Compound & Space group & System & Theory & Remark & Result & experiment \\
\hline
monoclinic Zn$_4$Te$_3$S & Cm, no. 8 & - & HSE06@PBE & - & calculated lowest direct band-gap energy E$_{dir}$ 1.497 eV & - \\
orthorhombic Sr$_2$CaF$_6$ & Immm, no. 71 & - & SevenNet-l3i5 (machine-learned potential) & - & lowest zone-center optical phonon frequency (negative if imaginary) 108.0 cm-1 & - \\
ScIn3Ga2P6 & Cm & - & DFT (PBEsol) & - & enthalpy of formation -0.34 eV per atom & - \\
WSeTe & - & nanosheet, biaxial in-plane strain ε = -1.2% & r2SCAN meta-GGA & - & ΔE vs. the undeformed cell 4.023 meV atom⁻¹; avg. in-plane σ$_{2D}$ (tension > 0) -1.638 N/m & - \\
cubic Nb$_6$ZnSn & Pm$\bar{3}$, no. 200 & - & DFT (PBEsol) & doubtful: the k-mesh, or the interpolation on it, may be too coarse & near-Fermi-level density of states (DOS, window half-width ≈ 0.2 eV) 1.538 states/eV per atom & - \\
MnPtNi6 & P4/mmm & - & DFT (PBEsol) & - & ρ 11.12 g/cm3; mean nearest-neighbour distance 2.485 angstrom; lattice parameter a 3.554 angstrom; lattice constant c 7.119 angstrom; average nearest-neighbor distance at the 12-coordinate Mn site 2.489 angstrom & - \\
rhombohedral LaSbAl$_2$O$_6$ & R3, no. 146 & - & DFT (PBEsol) & - & reciprocal of the direction-averaged inverse hole effective mass 1.775 m_e & - \\
ZnPb & Pm-3m & - & PET-OMAD-S (machine-learned potential) & - & G$_{Hill}$ 4.70 GPa; Young's modulus (Voigt–Reuss–Hill average) 13.62 GPa; elastic stiffness constant C$_{11}$ 50.89 GPa; elastic stiffness constant C$_{12}$ 42.74 GPa; elastic stiffness constant C$_{44}$ 5.17 GPa; Poisson's ratio (Voigt–Reuss–Hill average) 0.450 & - \\
orthorhombic Ga$_5$AlP$_6$ & C222, no. 21 & - & DFT (PBEsol) & - & reciprocal of the direction-averaged inverse hole effective mass 0.228 m_e & - \\
rutile VO2 & P42/mnm & at 5 GPa & DFT-LDA & - & near-Fermi-level density of states (DOS, window half-width ≈ 0.2 eV) 0.754 states/eV per atom & - \\
FeCoPtNi & Pmmm & - & DFT (PBEsol) & - & near-Fermi-level density of states (DOS, window half-width ≈ 0.2 eV) 0.716 states/eV per atom; spin polarisation near the Fermi level -41.25 %; maximum local spin moment 2.844 μ_B & - \\
rhombohedral BiFeS$_3$ & R3m, no. 160 & external pressure of 2 GPa & DFT (PBEsol) & - & lattice parameter a 6.424 angstrom; lattice constant c 7.982 angstrom; ρ 6.304 g/cm3; mean nearest-neighbour distance 2.307 angstrom; shortest Fe–X distance (X in the first shell) 2.227 angstrom; largest Fe–ligand distance in the first coordination shell 2.365 angstrom & - \\
monoclinic V$_2$NbCN$_2$ & Pm, no. 6 & - & DFT (PBE) & - & enthalpy of formation -0.75 eV per atom & - \\
hexagonal AgPb$_2$ & P6/mmm, no. 191 & - & DFT (PBEsol) & - & mean atomic volume 26.1 Å³/atom & - \\
monoclinic FePS$_3$ (iron thiophosphate) & C2/m, no. 12 & -2.4% biaxial strain parallel to (001) & rev-vdW-DF2 & not the ground state & maximum local spin moment 3.052 μ_B; ΔE vs. the undeformed cell 11.36 meV atom⁻¹; ⟨σ$_∥$⟩ (tension positive) -4.018 GPa & unstrained FePS3 (monoclinic layered, C2/m): ordered moment 4.52 μB (single crystal, for Fe, 2 K, single-crystal neutron diffraction) \\
Cu2ClBr & Amm2 & - & DFT (PBE) & - & mean atomic volume 18.4 Å³/atom & - \\
Mg2HfZrO6 & I4/m & - & DFT (PBE) & - & mean atomic volume 12.5 Å³/atom & - \\
GeSb$_2$Se$_2$Te$_2$ & - & nanosheet & rev-vdW-DF2 & - & lattice parameter a 4.125 angstrom; mean nearest-neighbour distance 2.868 angstrom; thickness excluding van der Waals radii 10.75 angstrom & - \\
monoclinic Mo$_4$Se$_7$Te & Cm, no. 8 & +2% uniaxial strain parallel to [001] & r2SCAN+D3(BJ) & - & reciprocal of the direction-averaged inverse hole effective mass 0.939 m_e; ΔE vs. the undeformed cell 3.999 meV atom⁻¹; uniaxial stress σ (positive in tension) 3.114 GPa & - \\
VSe$_2$ (vanadium(IV) selenide) & - & nanosheet, biaxial in-plane strain ε = +0.5% & DFT (PBE) & not the ground state & ΔE vs. the undeformed cell 0.301 meV atom⁻¹; avg. in-plane σ$_{2D}$ (tension > 0) 0.376 N/m & - \\
Al2 Lu1 O6 Y1 & I-42m & external pressure of 5 GPa & DFT (PBE) & - & lowest zone-center optical phonon frequency (negative if imaginary) -191.1 cm-1 & - \\
orthorhombic ZnBi$_2$O$_6$ & Pmn2$_1$, no. 31 & +1.2% uniaxial strain parallel to [010] & DFT (PBE) & - & mean atomic volume 14.1 Å³/atom & - \\
Al2B2N3Sb & Amm2 & - & DFT (PBEsol) & - & near-Fermi-level density of states (DOS, window half-width ≈ 0.2 eV) 0.172 states/eV per atom & - \\
tetragonal SrCaF$_4$ & P4/mmm, no. 123 & - & GW (G₀W₀@PBE) & - & calculated lowest direct band-gap energy E$_{dir}$ 10.05 eV & - \\